Benchmark for rock-salt MnO (Fm-3m)

C11
- calculated, r2SCAN+U: 236 GPa
- lab: 223.5 GPa (single crystal, 300 K)

C12
- calculated, r2SCAN+U: 124 GPa
- lab: 114.9 GPa (manganosite, single crystal, 298 K)

Static dielectric constant
- calculated, r2SCAN+U and HSE06: 20.7
- lab: 18.1 (303 K, at 100 Hz to 10 kHz)
- lab: 20.7 (295 K, infrared reflectivity)
- lab: 18 (at room temperature)

Band gap
- calculated, optB86b-vdW: 0.99 eV
- calculated, r2SCAN+U: 2.09 eV
- calculated, PBE0: 3.65 eV
- calculated, G0W0@HSE06, on the r2SCAN+U structure: 3.67 eV
- calculated, PBEsol-1/2, on the r2SCAN+U structure: 2.35 eV
- calculated, LC-ωPBE, on the r2SCAN+U structure: 8.23 eV
- calculated, PBEsol: 0.86 eV
- calculated, HSE06: 2.94 eV
- calculated, r2SCAN: 1.70 eV
- calculated, LDA: 0.58 eV
- calculated, r2SCANh: 2.73 eV
- calculated, GW (G0W0@r2SCAN): 2.76 eV
- calculated, PBE: 0.85 eV
- calculated, r2SCAN0: 4.27 eV
- lab: 3.6 eV
- lab: 3.7 eV
- lab: 4.13 eV (powder, UV-vis spectroscopy)

Highest zone-center phonon (calculated without LO-TO splitting)
- calculated, PBE: 257 cm⁻¹
- calculated, rVV10: 261 cm⁻¹
- calculated, HSE06: 247 cm⁻¹
- calculated, PBE0: 247 cm⁻¹
- calculated, PBE+U: 230 cm⁻¹
- calculated, RPBE: 159 cm⁻¹
- calculated, r2SCAN+U: 256 cm⁻¹
- calculated, r2SCAN+D4: 239 cm⁻¹
- calculated, LDA: 300 cm⁻¹
- calculated, LAK: 232 cm⁻¹
- calculated, MS2: 222 cm⁻¹
- calculated, r2SCAN: 236 cm⁻¹
- calculated, PBEsol: 281 cm⁻¹
- calculated, B3LYP: 220 cm⁻¹
- lab: 292 cm⁻¹ (antiferromagnetic, rhombohedrally distorted rocksalt, single crystal, 5 K, far-infrared reflectivity)
- lab: 293.6 cm⁻¹ (rhombohedrally distorted rock salt, type-II antiferromagnetic, single crystal, 4.3 K, inelastic neutron scattering)
- lab: 267 cm⁻¹ (295 K, infrared reflectivity)

Bulk modulus
- calculated, r2SCAN+U: 161 GPa
- calculated, r2SCAN: 165 GPa
- lab: 154 GPa (rocksalt)
- lab: 148 GPa (350 K, adiabatic)
- lab: 142 GPa (manganosite, adiabatic, compression data refitted with Birch-Murnaghan equation)